Calculated properties

Crystal & Symmetry & Case & Functional & Remark & Result & measured \\
\hline
InAl3P2As2 & Pm, #6 & +0.8% biaxial strain in the (001) plane & DFT-PBE & without LO-TO splitting & highest phonon wavenumber at q = 0 (without LO–TO splitting) 380 1/cm & - \\
LuYAl2O6 & Fm-3m, #225 & - & MACE-MPA-0 (machine-learned potential) & - & V/N 10.0 Å3/atom & - \\
Pb3ZrTi2O9 & Cmm2, #35 & +4.5% shear strain between [010] and [100] & DFT-PBE & doubtful & reciprocal of the direction-averaged inverse hole effective mass 0.571 mₑ & - \\
SnHgSe2 & Cm & - & PBE+D3(BJ) & - & minimum optical phonon frequency ω_min at the Γ point (imaginary modes negative) 36.07 1/cm & - \\
ZnSnPSb & I212121 & - & r²SCAN+rVV10+SOC & doubtful: it includes the strain energy of another functional's geometry & formation energy -0.12 eV per atom & - \\
NbVN2 & P3m1 & -1% uniaxial strain along [1-100] & DFT-PBE & - & V/N 11.9 Å3/atom & - \\
Ti3NiSi4 & Pm, #6 & - & DFT-PBE & - & shortest center-to-vertex distance in the Ti coordination polyhedron 2.497 Å; maximum first-shell Ti–neighbour separation r_max 3.317 Å & - \\
Ni4AgZn5 & P4/mmm, #123 & +1.5% uniaxial strain along [110], other dimensions held & DFT (LDA) & - & D(E) averaged from about 0.2 eV below to about 0.2 eV above EF 0.364 states/eV per atom & - \\
HfZr3Se8 & Amm2 & - & LAK & - & computed Eg 0.85 eV & - \\
Sr2ScNbO6 & I4/m, #87 & -1.5% uniaxial strain along [100] & r²SCANh & - & computed Eg 4.34 eV & - \\
HfTiN2 & C2/m, #12 & +0.8% biaxial strain in the (001) plane & DFT-r2SCAN & - & maximum first-shell Ti–neighbour separation r_max 2.276 Å; strain perpendicular to the (001) plane -0.509 % & - \\
SiNi6Al & P4/mmm, #123 & - & DFT-PBE & - & D(E) averaged from about 0.2 eV below to about 0.2 eV above EF 0.837 states/eV per atom; spin polarization near the Fermi level -35.61 %; max. atomic spin moment ms 0.156 μB & - \\
Ba7CaZr8O24 & Pm-3m, #221 & - & DFT-PBE & - & computed Eg 3.19 eV & - \\
BaZrTe3 & P63/mmc & - & PET-MAD-S 1.6 (machine-learned potential) & - & elastic stiffness c11 52.35 GPa; elastic stiffness c12 34.46 GPa; elastic stiffness c13 17.38 GPa; elastic stiffness c33 64.30 GPa; elastic stiffness c44 -15.72 GPa & - \\
MnTi2SnO6 & R3, #146 & +2% biaxial strain in the (0001) plane & DFT-PBEsol & - & strain perpendicular to the (0001) plane -1.645 % & - \\
t-HfO2 & - & +1.6% uniaxial strain along [100] & DFT (LDA) & - & minimum optical phonon frequency ω_min at the Γ point (imaginary modes negative) 84.36 1/cm; average ε∞ 5.072; n∞ (orientational average) 2.252 & unstrained HfO2 (phase not stated): electronic permittivity 4 (from refractive index squared), refractive index 1.95 (infrared) \\
LaCrGe3 & P63/mmc, #194 & - & DFT (LDA) & - & net spin moment 0.24 μB per atom & saturation moment per atom 0.24 μB (hexagonal, magnetization) \\
Zr3Si3N8 & C2, #5 & - & DFT-PBEsol & - & computed Eg 1.52 eV & - \\
tetragonal KNbO3 & - & - & DFT-PBEsol & - & V/N 12.8 Å3/atom & volume 12.98 Å³/atom (diffraction) \\
CdZnTe2 & P-4m2, #115 & -1.2% biaxial strain in the (110) plane & PBE0@PBE & - & computed minimum direct energy gap 2.398 eV & - \\
Ti2Pt2GeSi & R3m & -0.8% biaxial strain in the (0001) plane & DFT-PBE & - & electron effective mass m* 0.56 mₑ & - \\
GaBP2 & R3m, #160 & - & DFT-PBE & without LO-TO splitting & highest phonon wavenumber at q = 0 (without LO–TO splitting) 711 1/cm & - \\
AgS & Pnma, #62 & - & DFT-PBE & - & computed minimum direct energy gap 0.971 eV & - \\
Ba3ZnP2O & P4/mmm, #123 & - & MACE-MPA-0 (machine-learned potential) & - & formation energy -1.28 eV per atom & - \\
2H-Si & - & - & HSE06@PBE & - & computed minimum direct energy gap 1.681 eV & Si (diamond structure, Fd-3m): smallest direct gap 3.35 eV (at Gamma point) \\
HfZrRuN3 & P21/m, #11 & - & PET-OMat-S (machine-learned potential) & - & formation energy -1.11 eV per atom & - \\
Na2TaNbO6 & R3, #146 & +1.5% biaxial strain in the (0001) plane & PET-OMat-S (machine-learned potential) & - & strain energy Es 5.071 meV/atom; half-trace of the in-plane stress tensor (compression negative) 3.941 GPa & - \\
PtNi3GeSi3 & Pm, #6 & - & MACE-MPA-0 (machine-learned potential) & - & V/N 13.3 Å3/atom & - \\
Nb2O5 & Cmmm, #65 & -1% uniaxial strain along [001] & DFT-PBEsol & - & V/N 13.6 Å3/atom & unstrained Nb2O5 (C2/c): volume 11.91 Å³/atom (diffraction) \\
PbCo2ZrO6 & P4/mmm, #123 & on the lattice of BaCo2ZrO6 & DFT-PBE & - & computed Eg 0.00 eV & - \\
CdZnGeO4 & Imma & - & DFT (LDA) & - & computed Eg 0.63 eV & - \\
HT-clinoenstatite MgSiO3 & - & +2% uniaxial strain along [010] & HSE06@PBE & - & computed Eg 6.46 eV & unstrained MgSiO3 (enstatite, Pbca): band gap 8.8 eV (300 K, normal-incidence specular reflectance) \\